crystal & symmetry & case & theory & volume [Å3/atom] & observed \\
\hline
SrAs2O6 & #162 & - & r2SCAN+rVV10 & 12.3 & - \\
Al2GaScO6 & #33 & - & r²SCAN & 10.0 & - \\
VTe & P63/mmc & - & r2SCAN+rVV10 & 22.9 & - \\
La2PtP2O2 & P-421m & no spin & r2SCAN+rVV10 & 19.1 & - \\
Bi3CoCa8N3 & #123 & - & r2SCAN+rVV10 & 22.1 & - \\
BPSe3 & P-3 & - & r2SCAN+rVV10 & 22.8 & - \\
CrBi2S4 & #6 & - & r2SCAN+rVV10 & 22.1 & - \\
VWNi2 & I-4m2 & - & r²SCAN & 12.7 & - \\
TaTiF7 & #74 & - & r2SCAN+U+rVV10 & 16.0 & - \\
orthorhombic TiLaO3 & #62 & - & r2SCAN+U & 12.6 & volume = 12.52 Å³/atom (diffraction) \\
Ca2NaSe & #129 & - & r²SCAN & 33.5 & - \\
Al4Fe4Si & #83 & - & r²SCAN & 12.8 & - \\
RuMoSmSi2 & #119 & - & PBEsol & 17.2 & - \\
1T-CrSe2 & - & - & r2SCAN+rVV10 & 20.2 & - \\
TaTi2O6 & #12 & - & r2SCAN+U & 10.7 & - \\
Nb3Mo2C & P21/m & - & r²SCAN & 15.3 & - \\
Cu2GeO4 & C2/m & - & r2SCAN+U & 10.7 & - \\
InLi4O2 & #71 & - & r²SCAN & 11.5 & - \\
LaSi3As5 & #4 & - & r2SCAN+rVV10 & 23.1 & - \\
Nd2MnTiO6 & P21/c & - & r²SCAN & 12.4 & - \\
Nb8Si & #12 & - & r²SCAN & 17.6 & - \\
Mn2GeSe5 & #2 & - & r2SCAN+rVV10 & 22.2 & - \\
Cu3RuSi3 & #1 & - & r²SCAN & 12.8 & - \\
TiNb2C3 & P-3m1 & - & r²SCAN & 10.9 & - \\
WFe2Cu2S5 & #2 & - & r2SCAN+rVV10 & 17.5 & - \\
MnNiTe3 & #148 & - & r2SCAN+rVV10 & 23.1 & - \\
CuPt2ScO6 & P42/nnm & - & r²SCAN & 11.7 & - \\
TaB & #62 & no spin & r²SCAN & 11.2 & TaB (Cmcm): volume = 11.21 Å³/atom (diffraction) \\
Ge2Bi5 & #164 & - & r2SCAN+rVV10 & 33.6 & - \\
Nb3N2 & #167 & - & r²SCAN & 12.4 & - \\
Os3Ce4 & #12 & - & r²SCAN & 22.1 & - \\
Ru3La2Ge & #166 & - & PBEsol & 18.3 & - \\